cubic perovskite barium metatitanate, +1.2% (001) biaxial strain / SCAN / V/N: 12.9 Å3/atom; vs lab value: unstrained BaTiO3 (Pm-3m): volume = 12.86 Å³/atom (diffraction)
Ca$_{2}$VN$_{3}$ [C2/c], 2 GPa / MACE-MPA-0 (machine-learned potential) / V/N: 13.9 Å3/atom; vs lab value: Ca2VN3 (C2/c) at ambient pressure: volume = 14.09 Å³/atom (293 K, diffraction)
Cd2HgTe3 [C222], +2% biaxial strain in the (001) plane / PET-OMAD-S (machine-learned potential) / V/N: 34.7 Å3/atom
MnFeNi2 [Pmmm], -1.5% biaxial strain in the (010) plane / GGA-PBEsol / V/N: 10.7 Å3/atom
lanthanum orthotantalate (LaTaO$_{4}$) [P2/c], uniaxial [001] strain of +1% / r²SCAN+rVV10 / V/N: 13.7 Å3/atom; vs lab value: unstrained LaTaO4 (Cmc21): volume = 13.72 Å³/atom (diffraction)
K$_{2}$AgFeF$_{6}$ [Fm$\bar{3}$m], uniaxial [111] strain of -2% / GGA-PBE (remark: not the ground state) / V/N: 16.6 Å3/atom
beta-tin germanium / r²SCAN / V/N: 18.6 Å3/atom; vs lab value: Ge (Fd-3m): volume = 22.63 Å³/atom (298 K, diffraction)
Pb$_{3}$Se$_{2}$Te [P$\bar{3}$m1] / GGA-PBEsol / V/N: 29.9 Å3/atom
HfNbSi$_{4}$ [Amm2] / GGA-PBEsol / V/N: 15.3 Å3/atom
TaVWN$_{3}$ [Amm2] / PET-OMat-S (machine-learned potential) / V/N: 10.0 Å3/atom
ordered Mg$_{0.5}$Zn$_{0.5}$O [Pmn2$_{1}$] / GGA-PBEsol / V/N: 11.9 Å3/atom
Co$_{6}$PdNi [Pm], -1.5% (001) biaxial strain / GGA-PBEsol / V/N: 10.8 Å3/atom
TiSiC$_{2}$ [P3m1], +1% (0001) biaxial strain / MACE-MPA-0 (machine-learned potential) / V/N: 12.0 Å3/atom
In$_{2}$GeSiO$_{7}$ [Cm] / SevenNet-0+D3(BJ) (machine-learned potential) / V/N: 12.7 Å3/atom
Mg2TiSiO6 [R3] / GGA-PBEsol / V/N: 9.3 Å3/atom
cubic perovskite caesium lead fluoride, uniaxial [111] strain of -0.5% / DFT-LDA / V/N: 21.0 Å3/atom; vs lab value: unstrained CsPbF3 (Pm-3m): volume = 22.12 Å³/atom (diffraction)